According to r²SCAN, Sc3Ni8In [P3m1] has a formation energy of -0.44 eV per atom. According to r²SCAN, a Fe_V center in Mg2VRh5B2 [P4/mbm] (site fraction 1/4) has a density of states N(E) averaged over approximately E_F ± 0.4 eV of 0.319 states/eV per atom, a spin polarization ratio near the Fermi energy of 21.02 %, a net spin magnetization integrated over the cell of 5.585 μB and a maximum local spin moment of 3.432 μB. According to PBEsol, Ta3Ir [Pm-3n] has a formation energy of -0.48 eV per atom. According to BLYP, Se substituting for Te in La2BiTe [R-3m] (1 in 7) has a density of states N(E) averaged over approximately E_F ± 0.4 eV of 0.531 states/eV per atom. According to r²SCAN, Rh2Co5 [R-3m] has a cell volume per atom of 11.9 Å³/atom. At the r²SCAN+D3(BJ)-ATM level, the (100) surface of SrScAs [P4/nmm] (6.4 Å film) shows a density of states N(E) averaged over approximately E_F ± 0.2 eV of 0.655 states/eV per atom. At the r²SCAN level, SrCaIrGaO6 [Cm] shows a net magnetic moment μ of 0.20 μ_B/atom. According to PBEsol, a neutral V_Pd center (next to 1 Au, 8 Pd and 3 Sb) in Pd6AuSb2 [C2/m] (supercell size: 36 atoms) has a density of states N(E) averaged over approximately E_F ± 0.4 eV of 0.479 states/eV per atom. At the PBEsol level, the (001) surface of NiSi (nickel monosilicide) [Pmmn] (9.4-Å-thick slab) shows a density of states N(E) averaged over approximately E_F ± 0.2 eV of 0.440 states/eV per atom. According to HSE06, a Zr_Ca center in scheelite-type calcium molybdate [I41/a] (site fraction 1/4) has a calculated largest energy gap near the Fermi level of 2.810 eV, a calculated highest occupied to lowest unoccupied eigenvalue gap of 1.310 eV and a net spin magnetization integrated over the cell of 2 μB. Experiment gives undoped CaMoO4 (I41/a) a band gap of 3.87 eV (powder, optical band gap). At the r²SCAN+D3(BJ) level, Ti2CF2 MXene shows a cell parameter a of 3.034 angstrom and a unit-cell edge length c of 6.925 angstrom. At the LDA level, Ca3Nb3Ir6Al2Zn [F222] (remark: doubtful: it includes the strain energy of another functional's geometry) shows a formation energy of -0.51 eV per atom. At the PBEsol level, RbSrCl2Br [P4/mbm] shows a formation energy of -2.24 eV per atom. According to SevenNet-0 (machine-learned potential), a (110)-oriented MgSc2Hf surface [P4/mmm] (9.0-Å-thick slab) has an E_surf of 0.94 J/m². According to HSE06, HgGa2S2Se2 [P1] has a cell parameter a of 5.694 angstrom, a lattice constant b of 5.730 angstrom and a unit-cell edge length c of 6.608 angstrom. At the r²SCAN level, a neutral Hf_i center in Hf4BC3 [Pm-3m] (supercell size: 32 atoms) shows a largest atomic shift in the host crystal of 0.548 angstrom.